{"formula": "Ca2Pd4Sb3", "sg": "Cmce, #64", "xc": "r²SCAN", "reflectance at 450 nm [%]": 40, "reflectance at 550 nm [%]": 46, "reflectance at 633 nm [%]": 52, "reflectance at 650 nm [%]": 53}
{"formula": "InSn4Te5", "sg": "Immm, #71", "case": "tin-119 Mössbauer spectra", "xc": "r2SCAN+rVV10", "site-averaged isomer shift δ_IS (CaSnO3 or SnO2 reference) [mm/s]": 3.44}
{"formula": "Pm2MnCl8", "sg": "C2/m, #12", "xc": "HSE06", "remark": "4f levels left out", "theoretical band gap [eV]": 4.26}
{"formula": "AgPdSbS3", "sg": "P212121, #19", "xc": "HSE06", "theoretical band gap [eV]": 1.61}
{"formula": "Y2Ge", "sg": "Cmcm, #63", "xc": "r²SCAN", "lightness in the CIE L*a*b* color space": 77, "a*": -7, "CIE b*": 3, "chroma (C*_ab)": 7}
{"formula": "LaY2P", "sg": "R-3m, #166", "xc": "r2SCAN+rVV10", "magnetic moment [μ_B/atom]": 0.00}
{"formula": "C12H12Cl4CuN2", "sg": "P-1, #2", "measured": "volume = 11.58 Å³/atom (273 K, diffraction)", "xc": "r2SCAN+rVV10", "mean atomic volume [Å3/atom]": 11.1}
{"formula": "CuZn2Ga8", "sg": "C2/m, #12", "xc": "r²SCAN", "ρλ along the worst axis [×10⁻¹⁶ Ω m²]": 20.0}